{"formula": "wurtzite ZnTe", "sg": "P63mc", "xc": "SevenNet-0 (machine-learned potential)", "K0 [GPa]": 43, "experimental value": "ZnTe (cubic ZnS type, F-43m): bulk modulus 51 GPa (mean cation polyhedral modulus, equals crystal's by symmetry)"}
{"formula": "Th2AlH4", "sg": "I4/mcm", "xc": "r2SCAN meta-GGA", "K0 [GPa]": 101}
{"formula": "In3As2Sb", "sg": "I-4m2", "xc": "MACE-MPA-0 (machine-learned potential)", "K0 [GPa]": 47}
{"formula": "rhombohedral BaTiO3", "sg": "R3m", "xc": "DFT-LDA", "K0 [GPa]": 144, "experimental value": "bulk modulus 124 GPa (rhombohedral perovskite, 175 K, high-pressure neutron powder diffraction)"}
{"formula": "ordered HgS0.25Se0.25Te0.5", "sg": "Cm", "xc": "Stillinger-Weber (force field)", "K0 [GPa]": 49}
{"formula": "CoPtGeSi", "sg": "P21", "xc": "PET-OMat-S (machine-learned potential)", "K0 [GPa]": 157}
{"formula": "antifluorite Rb2O", "xc": "rev-vdW-DF2", "K0 [GPa]": 26}
{"formula": "HgCdZnSe3", "sg": "P3m1", "xc": "DFT (PBEsol)", "K0 [GPa]": 54}
{"formula": "ordered Cd0.25Mg0.75Te", "sg": "Cm", "xc": "DFT (PBEsol)", "K0 [GPa]": 38}
{"formula": "WVCN", "sg": "Pmm2", "xc": "MACE-MPA-0 (machine-learned potential)", "K0 [GPa]": 310}
{"formula": "ordered AlP0.75As0.25", "sg": "Cm", "xc": "PET-OMAD-S (machine-learned potential)", "K0 [GPa]": 79}
{"formula": "Ga3Al3N5P", "sg": "P3m1", "xc": "PET-MAD-S 1.6 (machine-learned potential)", "K0 [GPa]": 168}